Computed values

Ti₃Co₂Cu [No. 123]
functional: DFT (r2SCAN)
volume: 14 Å3/atom

AuIn2 [Fm-3m]
functional: r2SCAN+SOC
volume: 23 Å3/atom
expt.: volume = 22.91 Å³/atom (diffraction)

Li₂InGaO₄ [No. 82], P = 12 GPa
functional: DFT (LDA)
volume: 10 Å3/atom

VRu₂Zn [No. 123], [110] axis strained uniaxially by -1%
functional: hybrid DFT (HSE06)
volume: 13 Å3/atom

Pd₂Ge [No. 139]
functional: DFT (r2SCAN)
volume: 16 Å3/atom

InAl₄PSb₄ [No. 160]
functional: r2SCAN+SOC
volume: 29 Å3/atom

ZrAuIn [F-43m], -2.25% biaxial strain in the (111) plane
functional: PET-OMat-S (machine-learned potential)
volume: 22 Å3/atom

Li₂CaPbBr₆ [No. 146]
functional: PET-OMAD-S (machine-learned potential)
volume: 28 Å3/atom

TeO₂ [No. 5], (100) biaxial strain, ε = +3%
functional: DFT (r2SCAN)
volume: 16 Å3/atom
expt.: unstrained TeO2 (P41212): volume = 14.66 Å³/atom (diffraction)

InGaAlP₃ [No. 156]
functional: vdW-DF-cx
volume: 22 Å3/atom

Hf₂HgI₂Br₂ [No. 12]
functional: DFT (r2SCAN)
volume: 32 Å3/atom

HfZr₃Cl₈ [No. 160]
functional: rVV10
volume: 22 Å3/atom

ZnTe
functional: SevenNet-l3i5+D3(BJ) (machine-learned potential)
volume: 28 Å3/atom
expt.: volume = 28.22 Å³/atom (diffraction)

WRuN [No. 10]
functional: r2SCAN+SOC
volume: 12 Å3/atom

Ca2Sc2O5 [C2/m]
functional: DFT (r2SCAN)
volume: 13 Å3/atom

TiTaAl2 [P2/m]
functional: DFT (PBEsol)
volume: 17 Å3/atom

TiAuZnAl [F-43m]
functional: hybrid DFT (HSE06)
volume: 16 Å3/atom

Ti2VGeSi5 [C2]
functional: r2SCAN+SOC
volume: 14 Å3/atom

Nb₃Pd₂ [No. 139]
functional: DFT (r2SCAN)
volume: 17 Å3/atom

InGa₅B₂Sb₈ [No. 160]
functional: hybrid DFT (HSE06)
volume: 27 Å3/atom

K₂LiAs [No. 160]
functional: DFT (LDA)
volume: 27 Å3/atom

HfCuCd [No. 129]
functional: DFT (r2SCAN)
volume: 19 Å3/atom

KSnO3 [P4mm]
functional: DFT (r2SCAN)
volume: 16 Å3/atom

HfSnSe₄ [No. 12]
functional: r2SCAN+D3(BJ)
volume: 26 Å3/atom